Simulation summary

LaPd6Te2 (Cm, monoclinic), neutral vacancy on the palladium sublattice (VPd) (next to 4 La and 8 Pd), cell size N_atoms = 36; optB88-vdW; density of states within about 0.4 eV of the Fermi level: 0.513 states/eV per atom
NiSi (nickel monosilicide) (Pmmn, orthorhombic), magnesium at the nickel position (MgNi), 1/16 substitution; HSE06 hybrid DFT; density of states within about 0.4 eV of the Fermi level: 0.262 states/eV per atom
La9AlSn2 (P4/mmm), neutral Al-on-La antisite (site 1 of 4), 24-atom cell; r2SCAN meta-GGA; density of states within about 0.4 eV of the Fermi level: 1.077 states/eV per atom
SrMg2YAu4 (R-3m, rhombohedral), neutral vacancy on the magnesium sublattice (VMg), cell size N_atoms = 32; OFR2; density of states within about 0.4 eV of the Fermi level: 0.511 states/eV per atom
Hf2FeIr (P4/mmm), neutral Fe vacancy, 32-atom cell; r2SCAN meta-GGA; density of states within about 0.4 eV of the Fermi level: 0.556 states/eV per atom; spin polarisation near the Fermi level: 16.33 %; net spin moment of the cell: 5.647 μB; largest spin moment on one atom: 1.667 μB
PdAu2Ag5 (Pbam, orthorhombic), neutral gold-on-palladium antisite (AuPd), cell size N_atoms = 32; WC; density of states within about 0.4 eV of the Fermi level: 0.291 states/eV per atom
paramelaconite (Cu4O3); r2SCAN meta-GGA; density of states within about 0.4 eV of the Fermi level: 0.172 states/eV per atom; spin polarisation near the Fermi level: -7.52 %; largest spin moment on one atom: 0.627 μB [measured: ordered moment 0.46 μB (single crystal, for Cu, single-crystal neutron diffraction)]
Ca3Cu4 (R-3, rhombohedral), iron at the copper position (FeCu) (site 1 of 3), 1/16 substitution; HSE06 hybrid DFT; density of states within about 0.4 eV of the Fermi level: 0.354 states/eV per atom; spin polarisation near the Fermi level: 1.00 %; net spin moment of the cell: 1.987 μB; largest spin moment on one atom: 2.939 μB
cubic BaFeO3 (Pm-3m), In substituting for Fe, 1 in 8; r2SCAN meta-GGA; density of states within about 0.4 eV of the Fermi level: 0.132 states/eV per atom; spin polarisation near the Fermi level: 37.27 %; net spin moment of the cell: 26.97 μB; largest spin moment on one atom: 3.417 μB
ZrNb2CN2 (P-3m1, trigonal), tantalum at the zirconium position (TaZr), 1/4 substitution; HSE03+SOC; density of states within about 0.4 eV of the Fermi level: 0.341 states/eV per atom
Sc6In2N (Fm-3m, cubic), neutral vacancy on the nitrogen sublattice (VN), cell size N_atoms = 36; optB88-vdW; density of states within about 0.4 eV of the Fermi level: 0.994 states/eV per atom
Zr4InN (P2/m, monoclinic); HSE06 hybrid DFT (remark: doubtful: the average over energy may be far from the value at the Fermi level itself, and can even change the other way); density of states within about 0.4 eV of the Fermi level: 0.511 states/eV per atom
Sr4PtPd5P6 (Immm, orthorhombic); HISS; density of states within about 0.4 eV of the Fermi level: 0.218 states/eV per atom
RuCu4Al2 (I4mm, tetragonal); HISS; density of states within about 0.4 eV of the Fermi level: 0.447 states/eV per atom
Hf2CrMn3 (R-3m, rhombohedral); r2SCAN+rVV10 (remark: doubtful); density of states within about 0.4 eV of the Fermi level: 0.674 states/eV per atom; spin polarisation near the Fermi level: -3.49 %; largest spin moment on one atom: 2.745 μB
Ir3Co5 (I-4m2, tetragonal); GGA-PBEsol; density of states within about 0.4 eV of the Fermi level: 1.445 states/eV per atom; spin polarisation near the Fermi level: -8.53 %; largest spin moment on one atom: 1.330 μB
ScCuIn (P6_3/mmc, hexagonal), yttrium at the scandium position (YSc), 1/12 substitution; DFT-LDA; density of states within about 0.4 eV of the Fermi level: 0.711 states/eV per atom
Hf3Te2 (I4/mmm, tetragonal), sodium at the hafnium position (NaHf) (13-fold site), 1/15 substitution; r2SCAN+rVV10; density of states within about 0.4 eV of the Fermi level: 0.475 states/eV per atom
TaNb2CN2 (P3m1); HISS; density of states within about 0.4 eV of the Fermi level: 0.225 states/eV per atom
BaAuZn2Ge (I4mm), Ag substituting for Au, 1 in 5; HSE06 hybrid DFT; density of states within about 0.4 eV of the Fermi level: 0.325 states/eV per atom
Nb2MoCN2 (P3m1, trigonal); HSE06 hybrid DFT; density of states within about 0.4 eV of the Fermi level: 0.122 states/eV per atom
CsCl-type PdAl, sodium at the palladium position (NaPd), 1/16 substitution; r2SCAN meta-GGA; density of states within about 0.4 eV of the Fermi level: 0.313 states/eV per atom
Mn2Ru2Rh2SiGe (P-4m2); r2SCAN meta-GGA; density of states within about 0.4 eV of the Fermi level: 0.459 states/eV per atom; spin polarisation near the Fermi level: 88.26 %; largest spin moment on one atom: 3.697 μB
SrAgSi (P63/mmc), K substituting for Sr, 1 in 8; r2SCAN meta-GGA; density of states within about 0.4 eV of the Fermi level: 0.697 states/eV per atom